First-principles data

optPBE-vdW predicts that CoAg2Sn4 (C2/m) has a volume of 22 Å³ per atom. DFT (r2SCAN) predicts that MgCoPb (P4/nmm) has a volume of 19 Å³ per atom. rev-vdW-DF2 gives Sn5S7 (P-3m1) a volume of 23 Å³ per atom. DFT (r2SCAN) gives Ga6P2AsSb3 (P3m1) ((0001) in-plane biaxial strain of -1%) a volume of 24 Å³ per atom. DFT-PBEsol gives Co2AgCu3 (P4/mmm) a volume of 12 Å³ per atom. rev-vdW-DF2 predicts that ZrSeTe (P2_1/m) (under an applied pressure of 4 GPa) has a volume of 25 Å³ per atom. rVV10 predicts that GeSeTe (Immm) (under an applied pressure of 4.5 GPa) has a volume of 28 Å³ per atom. r²SCAN+SOC gives Zn5Ir6Al (Immm) a volume of 14 Å³ per atom. DFT (r2SCAN) predicts that Cd2Zn2Se3Te (C2) has a volume of 27 Å³ per atom. SevenNet-0 (machine-learned potential) predicts that Pt5Pd7 (Cm) has a volume of 16 Å³ per atom. DFT-PBEsol predicts that InGa6P7 (R3) has a volume of 21 Å³ per atom. MACE-MPA-0+D3(BJ) (machine-learned potential) gives Sb3Cl14Br (I4/m) a volume of 30 Å³ per atom. r²SCAN+D4 predicts that CH7N7O4 (Pc) has a volume of 9 Å³ per atom. Experimentally, it has a volume of 9.59 Å³/atom (293 K, diffraction). DFT (LDA) gives Pb4SSe2Te (R3m) a volume of 28 Å³ per atom. DFT-PBEsol predicts that MgZnSSe (R3m) ((10-10) in-plane biaxial strain of +2%) has a volume of 23 Å³ per atom. WC predicts that Y4CoCuS2 (Amm2) ((001) in-plane biaxial strain of -1.5%) has a volume of 20 Å³ per atom. DFT (r2SCAN) predicts that ZrTaCoNi3 (Cc) has a volume of 13 Å³ per atom. SevenNet-l3i5 (machine-learned potential) predicts that CaRhO3 (Cmcm) has a volume of 12 Å³ per atom. HSE06+D3 predicts that Sn3SiS4Se4 (P2/m) has a volume of 24 Å³ per atom. DFT (r2SCAN) gives Mg3Hg3Se4Te2 (P3m1) a volume of 30 Å³ per atom. DFT (LDA) gives Ag (Im-3m) (+3.6% uniaxial strain along [001]) a volume of 16 Å³ per atom. Experimentally, unstrained Ag (Fm-3m) has a volume of 17.05 Å³/atom (293 K, diffraction). SevenNet-l3i5 (machine-learned potential) predicts that Ag6PNbS8 (P-4m2) has a volume of 31 Å³ per atom. DFT (r2SCAN) predicts that Sc3MoN4 (P2/c) has a volume of 11 Å³ per atom. r²SCAN+D4+SOC predicts that C2H12Tl2N2 (P2_1/c) has a volume of 11 Å³ per atom.